{"formula": "monoclinic SiGe5N8", "sg": "#9", "case": "neutral N-site vacancy (V_{N}) (site 5 of 8), 28-atom supercell, referenced to the pure elements", "xc": "PET-OMat-S+D3(BJ) (machine-learned potential)", "formation energy [eV]": 3.47}
{"formula": "cubic Na4RbK3Te4", "sg": "#215", "xc": "PBEsol", "density [g/cm3]": 2.846, "mean nearest-neighbour distance [Å]": 3.348, "length of lattice vector a [Å]": 7.773, "mean bond length at the Rb site for 4-fold coordination [Å]": 3.422, "mean bond length at the K site for 4-fold coordination [Å]": 3.348}
{"formula": "wurtzite indium nitride (10-10)", "case": "9.2 Å thick layer", "xc": "r²SCAN+D3(BJ)-ATM", "γ_surf [J/m^2]": 1.57}
{"formula": "Mg4GaBi", "sg": "R-3m", "xc": "PBEsol", "density of states N(E) averaged over approximately E_F ± 0.2 eV [states/eV per atom]": 0.174}
{"formula": "Mg2SnZn3S3Se3", "sg": "P31m", "case": "(10-10) surface, 12.1 Å film", "xc": "HSE06@PBE", "calculated smallest direct gap [eV]": 2.163}
{"formula": "orthorhombic W2Ta (010)", "sg": "#69", "case": "9.2 Å thick layer", "xc": "PBE", "work function [eV]": 4.73}
{"formula": "hexagonal Nb3S4", "sg": "#176", "case": "neutral S-site vacancy (V_{S}) (6-fold site), calculated in a cell of 28 atoms", "xc": "r2SCAN", "density of states N(E) averaged over approximately E_F ± 0.4 eV [states/eV per atom]": 0.465}
{"formula": "monoclinic Al2Ga3InN6", "sg": "#8", "case": "neutral Ga-site vacancy (V_{Ga}) (site 3 of 3), calculated in a cell of 36 atoms", "xc": "r2SCAN", "total spin magnetic moment of the cell [μB]": 3, "maximum spin magnetic moment on a single atom [μB]": 0.530}
{"formula": "tetragonal Ga3Zr", "sg": "#139", "case": "substitutional Al impurity at the Ga site (Al_{Ga}) (site 2 of 2), 16.7% Al substitution", "xc": "PBEsol+SOC", "density of states N(E) averaged over approximately E_F ± 0.4 eV [states/eV per atom]": 0.311}
{"formula": "rhombohedral Ga4InSb5 (11-20)", "sg": "#160", "case": "8.8 Å thick layer", "xc": "PBEsol", "IP [eV]": 4.56}
{"formula": "strontium telluride", "case": "film, in (001) orientation,, thickness ≈ 13 Å, Ba substituted for the outermost Sr", "xc": "LAK", "calculated VBM–CBM gap [eV]": 2.06}
{"formula": "Mg3CdZn4O8", "sg": "Pm", "case": "neutral O vacancy (site 4 of 6), 32-atom cell, from the pure elements", "xc": "r2SCAN", "remark": "doubtful: it includes the strain energy of another functional's geometry", "formation energy [eV]": 4.20}
{"formula": "B4P3N", "sg": "P-43m", "xc": "SevenNet-l3i5 (machine-learned potential)", "G_Hill [GPa]": 125.0, "Hill-averaged Young's modulus [GPa]": 296.7, "maximum phonon frequency at Γ (simulation cell) [cm^-1]": 917.1, "enthalpy of mixing ΔH_mix from the F-43m end members BN and BP [meV/atom]": 330.6, "polycrystalline Poisson's ratio ν (Hill average)": 0.187, "empirical Vickers hardness estimate [GPa]": 18.88}
{"formula": "trigonal ZrSeTe", "sg": "#156", "case": "two-dimensional structure, 1L", "xc": "BLYP", "work function [eV]": 4.62}
{"formula": "GaAlP2", "sg": "Pmc21", "case": "(010) surface, 13.4 Å film", "xc": "PBE+D3", "remark": "doubtful: it includes the strain energy of another functional's geometry", "γ_surf [J/m^2]": 0.84}
{"formula": "Ti2SiGe", "sg": "Pmmm", "case": "neutral Ge vacancy, 32-atom cell", "xc": "PBEsol", "density of states N(E) averaged over approximately E_F ± 0.4 eV [states/eV per atom]": 0.716}
{"formula": "beta-TaNO", "sg": "P21/c", "case": "(001) surface, 10.3 Å film", "xc": "PBE", "IP [eV]": 6.92}
{"formula": "monoclinic selenium", "sg": "#5", "xc": "PBE+D3(BJ)", "V/N [Å³ per atom]": 24.4, "experimental value": "Se (P21/c): volume 30.28 Å³/atom (diffraction)"}
{"formula": "orthorhombic IrSrO3", "sg": "#63", "case": "neutral O-site vacancy (V_{O}) (4-fold site), 30-atom supercell, referenced to the pure elements", "xc": "RPBE", "remark": "doubtful: it includes the strain energy of another functional's geometry", "formation energy [eV]": 3.41}
{"formula": "monoclinic BiSb3S2Te4 (010)", "sg": "#8", "case": "4.2 Å thick layer", "xc": "LDA", "mean nearest-neighbour distance [Å]": 2.617, "slab thickness between the outermost nuclei [Å]": 4.041, "shortest nearest-neighbor distance [Å]": 2.406}
{"formula": "TiVSi4", "sg": "F222", "xc": "PET-OMat-S (machine-learned potential)", "bulk modulus K [GPa]": 157}
{"formula": "NiAs-type nickel bismuthide (10-10)", "case": "10.9 Å thick layer", "xc": "LDA", "density of states N(E) averaged over approximately E_F ± 0.2 eV [states/eV per atom]": 0.693}
{"formula": "beta-sodium disulfide (11-20)", "sg": "#194", "case": "4.5 Å thick layer", "xc": "r2SCAN", "CBM depth below vacuum [eV]": 1.79}
{"formula": "CaPbB4C4", "sg": "I422", "case": "neutral Pb-on-Ca antisite, 40-atom cell, from the pure elements", "xc": "PET-MAD-S 1.6 (machine-learned potential)", "formation energy [eV]": 3.73}
{"formula": "C15 Al2Sr", "case": "neutral Al self-interstitial (Al_{i}), calculated in a cell of 24 atoms", "xc": "PBEsol", "density of states N(E) averaged over approximately E_F ± 0.4 eV [states/eV per atom]": 0.435}
{"formula": "orthorhombic ZnTlY3As2P2", "sg": "#35", "xc": "GLLB-SC", "m_e* [m₀]": 0.71}
{"formula": "SnGePCl", "sg": "Pmn21", "case": "sheet, 1 layer", "xc": "HSE06@PBE", "calculated VBM–CBM gap [eV]": 1.55}
{"formula": "orthorhombic Sc2YN3", "sg": "#63", "xc": "MACE-MPA-0 (machine-learned potential)", "ΔH_f [eV per atom]": -1.83}
{"formula": "trigonal Si2CGe (11-20)", "sg": "#156", "case": "3.4 Å thick layer", "xc": "PBEsol", "CBM depth below vacuum [eV]": 4.29}
{"formula": "tetragonal BiGa2Se4", "sg": "#126", "case": "neutral Cu in an interstitial position (Cu_{i}), 28-atom supercell, referenced to the pure elements", "xc": "MACE-MPA-0 (machine-learned potential)", "formation energy [eV]": 0.95}
{"formula": "cubic CoFe", "sg": "#221", "xc": "PBEsol", "magnetization M [μ_B/atom]": 2.21, "experimental value": "saturation moment per atom 2.35 μB (CuZn type, 0 K, ordered state)"}
{"formula": "tetragonal hafnium titanate (100)", "sg": "#119", "case": "7.8 Å thick layer", "xc": "HSE03", "CBM depth below vacuum [eV]": 3.38}